Crystal	Symmetry	Functional	Result	observed
Be₂MgSe₃	Cmc2₁	HSE06 hybrid DFT	calculated direct band gap 4.43 eV	-
ordered AgTe₀.₅S₁.₅	Cc	HSE06 hybrid DFT	calculated direct band gap 2.27 eV; calculated SOC-corrected band gap 2.23 eV	-
Ba5SrO6	C2/m	HSE06 hybrid DFT	calculated direct band gap 3.48 eV	-
BiSbTe₄Tl₂	R3̄m	HSE06 hybrid DFT	calculated direct band gap 0.49 eV	-
GeNiO₆Te	P3̄1c	r2SCAN+U	calculated direct band gap 3.29 eV	-
Ti3O5	C2/m	r2SCAN+U	calculated direct band gap 0.55 eV	band gap 0.3 eV (single crystal, 295 K, onset of optical conductivity from polarized reflectivity)
Ag₂O₈Sr₅	I4/mmm	HSE06 hybrid DFT	calculated direct band gap 2.34 eV	-
Al₂GeS	I4̄2d	HSE06 hybrid DFT	calculated direct band gap 2.14 eV	-
half-Heusler CoSbTi	-	HSE06 hybrid DFT	calculated direct band gap 2.39 eV	-
ordered AgBTe₁.₅S₀.₅	C2	HSE06 hybrid DFT	calculated direct band gap 1.61 eV; volumetric mass density 6.19 g/cm3; decomposition energy ΔE_d (compound minus competing phases) 224 meV/atom	-
CaCu₂O₂	I4₁/amd	HSE06 hybrid DFT	calculated direct band gap 2.68 eV	-
AgMg2InSe4	Pmn21	r2SCAN+rVV10	calculated direct band gap 1.73 eV	-
Bi2O2S	Pnnm	HSE06 hybrid DFT	calculated direct band gap 2.04 eV	-
kesterite-type Cu₂SiTe₄Zn	-	HSE06+D3	calculated direct band gap 1.71 eV; calculated SOC-corrected band gap 1.23 eV; volumetric mass density 5.94 g/cm3; decomposition energy ΔE_d (compound minus competing phases) -10 meV/atom	Cu2SiTe4Zn (tetragonal): density 5.795 g/cm³ (from X-ray cell); Cu2SiTe4Zn (tetragonal, I-42m): band gap 1.47 eV
half-Heusler NiSnZr	F4̄3m	HSE06 hybrid DFT	calculated direct band gap 1.23 eV; calculated SOC-corrected band gap 0.58 eV	smallest direct gap 1.0 eV (half-Heusler, single crystal, optical reflectivity with Kramers-Kronig analysis), band gap 0.46 eV (activation of high-temperature resistivity)
CuPt-ordered GaAlAs2	R3m	HSE06 hybrid DFT	calculated direct band gap 1.77 eV	-
Ca3Hf2O7	Cmcm	HSE06 hybrid DFT	calculated direct band gap 5.44 eV	-
CrF₃O	P4₁	r2SCAN+U	calculated direct band gap 2.13 eV	-
brownmillerite AlCa₂FeO₅	-	HSE06 hybrid DFT	calculated direct band gap 3.32 eV	-
RhSbAs	P21/c	r2SCANh	calculated direct band gap 0.87 eV; volumetric mass density 8.52 g/cm3; decomposition energy ΔE_d (compound minus competing phases) -24 meV/atom	band gap 0.4 eV (ceramic, 300 to 500 K, thermal gap, approximate, resistivity vs temperature), density 8.55 g/cm³ (arsenopyrite, 298 K)
Mg₃MnTe₄	P4̄m2	HSE06 hybrid DFT	calculated direct band gap 3.28 eV; calculated SOC-corrected band gap 3.08 eV	-
O₁₀Sb₂Se₃	C2/c	HSE06 hybrid DFT	calculated direct band gap 5.07 eV; volumetric mass density 4.08 g/cm3; decomposition energy ΔE_d (compound minus competing phases) 45 meV/atom	-
O3-NaO₂Sc	-	revTPSS	calculated direct band gap 4.86 eV	-
Br₂Ca₆HN₃	P3̄m1	HSE06 hybrid DFT	calculated direct band gap 3.31 eV	-